Formula, Symmetry, System, Theory, Remark, Result, observed
SrMg2CO, P3m1, -, SevenNet-0 (machine-learned potential), -, lowest zone-centre optic mode frequency (negative when imaginary) 128.7 1/cm, -
TaCuAl2, I4/mmm, in the unit cell of TaTiAl2, PBEsol, -, lowest zone-centre optic mode frequency (negative when imaginary) 56.44 1/cm, -
cubic PbHfO3, Pm-3m, -, r2SCAN, -, average volume per atom 14.0 Å³ per atom, "PbHfO3 (Pbam): volume = 14.10 Å³/atom (100 K, diffraction)"
AgLiTaNbO6, R3, -, HSE06@PBE, -, computed energy gap 4.52 eV, -
WSi3C4, P3m1, -, optB88-vdW, -, formation enthalpy 0.02 eV/atom, -
ordered Ga0.2Al0.8As, R3m, -, LDA, -, average volume per atom 22.3 Å³ per atom, -
Sr2TiSnO6, I4/m, +2.4% isotropic strain within the (001) plane, optB88-vdW, -, E_strained − E_unstrained 12.10 meV/atom; mean biaxial stress (tension positive) 6.103 GPa, -
bismuth telluride, -, 2D form, rev-vdW-DF2, -, IP 5.58 eV, -
InBiPBr, -, "2D form, biaxially strained in plane by +4%", MS2, doubtful, E_vac − E_CBM 5.09 eV, -
AuIn2Bi2, I4mm, -, PBE+D3(BJ), -, formation enthalpy 0.00 eV/atom, -
rock-salt NbC, Fm-3m, -, PW91, without LO-TO splitting, highest-frequency Γ mode without LO–TO splitting 515 1/cm, "zone-centre TO phonon = 17 THz (zone-centre optical mode, TO and LO not distinguished)"
tungsten disulfide, P63/mmc, +0.5% isotropic strain within the (0001) plane, HSE06@PBE, -, computed energy gap 1.33 eV, "WS2 (layered van der Waals crystal, P63/mmc): band gap = 1.4 eV (300 K, ionic liquid-gated ambipolar transistor transfer curves)"
rock salt lanthanum arsenide, Fm-3m, -, PBE, -, GH 40.05 GPa; Young's modulus (Voigt–Reuss–Hill average) 99.85 GPa; elastic modulus C11 150.9 GPa; elastic modulus C12 23.03 GPa; elastic modulus C44 29.01 GPa, -
rhombohedral RbGeI3, R3m, -3% biaxial strain in the (10-10) plane, vdW-DF-cx, -, mean biaxial stress (tension positive) -1.041 GPa, -
Ga2BAs3, P3m1, at a pressure of 1.5 GPa, PBE, -, average volume per atom 20.0 Å³ per atom, -
AgIn, P-6m2, -, r2SCAN, -, electronic density of states near the Fermi level (within about 0.2 eV) 0.276 states/eV per atom; average vF 11.77 10⁵ m/s, -
Cr3MnGaIn, P4mm, -, PBEsol, -, formation enthalpy 0.08 eV/atom, -
CoTiNi2Ge4, Pm, +1% isotropic strain within the (100) plane, PBE, -, electronic density of states near the Fermi level (within about 0.2 eV) 0.553 states/eV per atom; E_strained − E_unstrained 0.460 meV/atom; mean biaxial stress (tension positive) 0.666 GPa, -
GeSi2O6, C222, uniaxially strained by -0.8% along [001], rigid-ion Morse (force field), -, average volume per atom 14.9 Å³ per atom, -
ordered Sn0.0625Si0.4375Ge0.5, Cm, -, LDA, -, hole effective mass (harmonic mean over directions) 0.103 m_0, -
VWN2, R-3m, -, PW91, doubtful, electronic density of states near the Fermi level (within about 0.2 eV) 0.812 states/eV per atom; average vF 4.303 10⁵ m/s, -
TiYAl2O6, P4/mmm, -, PBEsol, -, formation enthalpy -2.77 eV/atom, -
PtCdS2, P4/mmm, -, PBEsol, -, elastic modulus C13 54.97 GPa; elastic modulus C33 238.1 GPa; elastic modulus C44 19.51 GPa; Poisson's ratio (Voigt–Reuss–Hill average) 0.353; polycrystalline longitudinal sound velocity 4.429 km s⁻¹; transverse acoustic velocity vT in polycrystalline form 2.108 km s⁻¹, -
ScLuO3, R-3, -, r2SCAN, -, average volume per atom 12.8 Å³ per atom, -